{"formula": "dicobalt phosphide", "sg": "Pnma", "observed": "volume 10.92 Å³/atom (diffraction)", "xc": "PBEsol", "volume [Å³/atom]": 10.2}
{"formula": "InGaSe2", "sg": "R3m", "case": "+2% biaxial strain in the (0001) plane", "xc": "PBE+D3(BJ)", "remark": "without LO-TO splitting", "top optical phonon [cm-1]": 259}
{"formula": "CdNa₂SiO₄", "sg": "C222₁", "xc": "LDA", "remark": "doubtful: it includes the strain energy of another functional's geometry", "energy of formation [eV/atom]": -2.36}
{"formula": "Mn3Fe3GaGe", "sg": "P4mm", "case": "+1.5% biaxial strain in the (001) plane", "xc": "PBE", "volume [Å³/atom]": 12.2}
{"formula": "Re₂Na₂AsP", "sg": "P4mm", "case": "+3% biaxial strain in the (001) plane", "xc": "r²SCAN", "density of states within about 0.2 eV of the Fermi level [states/eV per atom]": 0.528}
{"formula": "HgSiCSe", "case": "two-dimensional crystal, +1.5% biaxial strain in its plane", "xc": "PBEsol+SOC", "density of states within about 0.2 eV of the Fermi level [states/eV per atom]": 0.405}
{"formula": "Bi", "sg": "Pmma", "xc": "TPSS", "remark": "doubtful: it relaxed to a cell whose proportions differ from the given one's by over 8%", "density of states within about 0.4 eV of the Fermi level [states/eV per atom]": 0.554}
{"formula": "RuFe2Co", "sg": "P4/mmm", "xc": "PBEsol", "density of states within about 0.2 eV of the Fermi level [states/eV per atom]": 1.239, "spin polarisation near the Fermi level [%]": -1.99, "largest spin moment on one atom [μB]": 2.782}
{"formula": "La2Zr2O7", "sg": "Fd-3m", "xc": "PBE", "theoretical smallest direct gap [eV]": 4.033}
{"formula": "lithium tantalate", "sg": "Pnma", "xc": "r²SCAN", "mean electron mass [m_e]": 1.08}
{"formula": "nickel monoaluminide", "sg": "R-3m", "xc": "PBE", "density of states within about 0.2 eV of the Fermi level [states/eV per atom]": 0.716, "mean Fermi velocity [10⁵ m/s]": 4.080, "Drude plasma energy (mean over directions) [eV]": 5.645, "Drude plasma energy (in the basal plane) [eV]": 5.663, "Drude plasma energy (along c) [eV]": 5.609, "resistivity times mean free path, ρλ (mean over directions) [10⁻¹⁶ Ω m²]": 8.024}
{"formula": "Ti₃WSi₄", "sg": "Pmm2", "case": "at 4 GPa", "xc": "r²SCAN", "longest distance from W to its first shell of neighbours [Å]": 2.964, "change in volume [%]": -2.455}
{"formula": "alpha-germanium monoselenide", "sg": "Pnma", "case": "-0.75% uniaxial strain along [001]", "xc": "LDA", "mean electron mass [m_e]": 0.24}
{"formula": "Zr₂CaSrO₆", "sg": "Imm2", "case": "at 5 GPa", "xc": "PBE", "volume [Å³/atom]": 13.5}
{"formula": "MoW₃Ge₃Si₅", "sg": "P4mm", "case": "+1.2% biaxial strain in the (001) plane", "xc": "PBEsol", "density of states within about 0.4 eV of the Fermi level [states/eV per atom]": 0.161, "energy relative to the unstrained cell [meV/atom]": 5.611, "mean in-plane stress, positive in tension [GPa]": 5.445}
{"formula": "Ge₂Y₂Te₅", "sg": "P-3m1", "xc": "rev-vdW-DF2", "density [g/cm³]": 5.739, "mean distance to the nearest neighbour [Å]": 2.991, "lattice constant a [Å]": 4.297, "lattice constant c [Å]": 17.39, "mean distance from the Y site to its 6 nearest neighbours [Å]": 3.088}
{"formula": "δ-tungsten mononitride", "observed": "bulk modulus 383 GPa", "xc": "r²SCAN", "bulk modulus [GPa]": 401}
{"formula": "Pb2ZrTiO6", "sg": "Pmm2", "xc": "SevenNet-l3i5 (machine-learned potential)", "volume [Å³/atom]": 14.5}
{"formula": "BaSi₆N₈", "sg": "Imm2", "xc": "GLLB-SC", "hole mass (harmonic mean over directions) [m_e]": 2.016}
{"formula": "VReS4", "case": "sheet, -2% biaxial strain in its plane", "xc": "AM05", "remark": "doubtful", "hole mass (harmonic mean over directions) [m_e]": 1.306}
{"formula": "CSi₇", "sg": "R3", "xc": "PBE", "density of states within about 0.2 eV of the Fermi level [states/eV per atom]": 0.139}
{"formula": "Ga2NAs", "sg": "P3m1", "case": "-0.5% biaxial strain in the (10-10) plane", "xc": "PBE", "lattice constant c [Å]": 6.067, "density [g/cm³]": 5.482, "mean distance to the nearest neighbour [Å]": 2.112, "shortest distance from Ga to its first shell of neighbours [Å]": 1.967, "longest distance from Ga to its first shell of neighbours [Å]": 2.169, "strain normal to the (10-10) plane [%]": 0.423}
{"formula": "Bi₂AuAgK₄", "sg": "C2/m", "case": "-0.5% biaxial strain in the (100) plane", "xc": "HSE06@PBE", "theoretical band gap [eV]": 1.45}
{"formula": "Al₂InP₃", "sg": "P3m1", "xc": "PBEsol", "volume [Å³/atom]": 22.0}
{"formula": "Pb₂Si₃C₃Sn₂", "sg": "R3m", "case": "at 4 GPa", "xc": "PET-OMat-S (machine-learned potential)", "volume [Å³/atom]": 17.7}
{"formula": "Al₄SiO₈", "sg": "C2/m", "case": "at 1.5 GPa", "observed": "Al4SiO8 (mullite, Pbam) at ambient pressure: band gap 7.7 eV (single crystal, electron energy loss)", "xc": "HSE06@PBE", "theoretical smallest direct gap [eV]": 6.792}
{"formula": "ordered Mg₀.₅Zn₀.₅O", "sg": "R3m", "case": "+1% biaxial strain in the (0001) plane", "xc": "rigid-ion Morse (force field)", "lowest optical phonon at the zone centre (negative if imaginary) [cm⁻¹]": 117.3}
{"formula": "ordered AlAs₀.₅Sb₀.₅", "sg": "Pmn2₁", "xc": "PBEsol", "longest distance from Sb to its first shell of neighbours [Å]": 2.663}
{"formula": "InCuAsCl", "sg": "I2₁2₁2₁", "case": "+2% biaxial strain in the (100) plane, other dimensions held", "xc": "PBEsol", "remark": "doubtful", "density of states within about 0.2 eV of the Fermi level [states/eV per atom]": 0.024}
{"formula": "K2Mn2O3", "sg": "P21/c", "case": "-2.25% biaxial strain in the (100) plane", "xc": "LDA", "largest spin moment on one atom [μB]": 4.698}
{"formula": "Zn₂CaPAs", "sg": "P3m1", "xc": "MACE-MPA-0 (machine-learned potential)", "elastic constant C44 [GPa]": 24.98, "Poisson's ratio (Hill average)": 0.276, "longitudinal speed of sound in a polycrystal [km/s]": 4.768, "transverse speed of sound in a polycrystal [km/s]": 2.653, "elastic Debye temperature [K]": 321.4}
{"formula": "Cu2ZnO4", "sg": "I41/a", "case": "-1% biaxial strain in the (110) plane", "xc": "PBEsol", "lattice constant c [Å]": 7.979, "density [g/cm³]": 6.008, "mean distance to the nearest neighbour [Å]": 1.864, "shortest distance from Cu to its first shell of neighbours [Å]": 1.846, "longest distance from Cu to its first shell of neighbours [Å]": 1.865, "strain normal to the (110) plane [%]": 1.514}